Computed values

chalcopyrite In0.5Ga0.5P; HSE06@PBE; calculated maximum bandgap in the neighbourhood of the Fermi energy 1.942 eV; calculated E_LUMO − E_HOMO 1.942 eV; vs observed: In0.5Ga0.5P (phase not stated): band gap 1.8 eV
Fe [I4/mmm], Al_Fe, 1-in-32 replacement; PBE; energy of substitution -0.68 eV
ordered Sb2Se1.5Te1.5, two-dimensional structure; r2SCAN; a-axis length 4.162 Å; b-axis length 7.165 Å; height difference Δz between the highest and lowest atoms 7.574 Å
Pt3Au2Ag [Amm2]; PET-OMat-S (machine-learned potential); atomic volume 16.6 Å3/atom
ZrMoN2 [P-6m2], C_N, 1-in-18 replacement; PBEsol; energy of substitution 0.98 eV
(010) NbW2Mo2 surface [Fmmm], t_film = 6.7 Å; PBEsol; surface energy σ 3.29 J/m2
Pb4C3Ge [P3m1], (11-20) surface, 3.9 Å film; PBE; ionisation energy 4.70 eV
HfZr3V2Re6 [P3m1]; SevenNet-l3i5 (machine-learned potential); E_form -0.39 eV atom⁻¹
Cs2AgInClF5 [I4mm]; PBEsol; harmonic mean of the directional hole effective masses 1.429 mₑ; mixing enthalpy with respect to Fm-3m Cs2AgInCl6 and Fm-3m Cs2AgInF6 26.04 meV atom⁻¹
(11-20) WC-type MoP surface, t_film = 9.6 Å; LDA; mean density of states in a window of roughly ±0.2 eV centred on E_F 0.902 states/eV per atom
(001) HfVN2 surface [Pmmn], t_film = 5.1 Å; r2SCAN; mean density of states in a window of roughly ±0.2 eV centred on E_F 0.729 states/eV per atom
HfReS2Se2 [P-6m2], neutral V_Se, 24 atoms per supercell, pure elements as reference; PET-OMat-S (machine-learned potential) (remark: doubtful: it includes the strain energy of another functional's geometry); E_form 1.94 eV
(0001) A-type La2O3 surface, t_film = 6.2 Å; revPBE; ionisation energy 5.31 eV
ordered Na0.5K0.5H [P4/mmm]; PBE; atomic volume 19.1 Å3/atom
CaMg7O2F12 [Pm]; BLYP; calculated bandgap energy 5.24 eV
Rb2Mg2SbBi [P4mm], neutral V_Bi, 24 atoms per supercell, pure elements as reference; PBE (remark: doubtful); E_form 2.60 eV
CsLaNF [R3m], S_N, 1-in-7 replacement; PBEsol (remark: doubtful); net magnetic moment of the simulation cell (spin only) 0.408 Bohr magnetons; maximum local spin moment 0.042 Bohr magnetons
TiTaW2Mo4 [R-3m], Mn substituting for Ti, 1 in 4; PET-OMat-S (machine-learned potential); energy of substitution 0.97 eV
GeSi2N4 [Pm], Al_Si (site 1 of 4), 1-in-12 replacement; PBEsol; a-axis length 7.767 Å; b-axis length 2.973 Å; cell length c 7.797 Å; mean dopant-site bond length (CN = 4) 1.851 Å; volume change per atom 1.102 %
HfTiW4 [F-43m], Nb substituting for W, 25% Nb; r2SCAN; a-axis length 7.566 Å; mean dopant-site bond length (CN = 6) 2.686 Å; volume change per atom 1.853 %
Re7B3 [P63mc], S_B, x_S = 16.7%; rSCAN; mean density of states in a window of roughly ±0.4 eV centred on E_F 0.539 states/eV per atom
ordered Sc0.5In0.5N [R-3m]; PBEsol; mean clamped-ion dielectric constant 9.342; polarization-averaged long-wavelength refractive index 3.057; double refraction (n_e − n_o) -0.072
LaZn3Pt2 [P6/mmm]; PBE; mean density of states in a window of roughly ±0.4 eV centred on E_F 0.468 states/eV per atom
(11-20) ordered Cd0.5Zn0.5Se surface [P3m1], t_film = 4.1 Å; HSE06@PBE; ionisation energy 6.57 eV
W2MoSi6 [C222], neutral V_Mo, 36-site supercell; PBEsol; average outward breathing displacement of the defect's nearest neighbours -0.074 Å; largest displacement magnitude among host-lattice atoms 0.119 Å
Hf3ZrSSe7 [Cm]; PW91; calculated bandgap energy 0.20 eV
h-TiAl2; PBE; a-axis length 3.933 Å; b-axis length 12.15 Å; cell length c 4.009 Å; density 3.529 g/cc; mean nearest-neighbour (NN) spacing 2.732 Å; min. internuclear distance 2.718 Å; vs observed: a = 3.959, b = 12.094 Å (diffraction, on the paper's own axes); TiAl2 (I41/amd): density 3.512 g/cm³ (X-ray density)
(010) ordered Ta0.5Nb0.5P surface [Pc], t_film = 9.4 Å; MACE-MPA-0 (machine-learned potential); surface energy σ 1.99 J/m2
Cs2Pb2Cl3Br3 [Amm2]; LDA; calculated bandgap energy 1.82 eV; vs observed: CsPbBr1.5Cl1.5 (alloy, Pnma): band gap 2.72 eV
hcp Zn [P63/mmc], (10-10) surface, 9.0 Å film; MACE-MPA-0 (machine-learned potential); surface energy σ 0.57 J/m2; vs observed: Zn (P63/mmc): mean surface energy 0.83 J/m² (solid at melting point)
Li2HgI4 [P-42m], neutral V_Li, 28-site supercell; LDA; calculated maximum bandgap in the neighbourhood of the Fermi energy 1.585 eV; calculated E_LUMO − E_HOMO 0.000 eV
Si3CGe2 [P3m1], neutral C_Si (next to 1 C), 24-site supercell; LDA; mean density of states in a window of roughly ±0.4 eV centred on E_F 0.144 states/eV per atom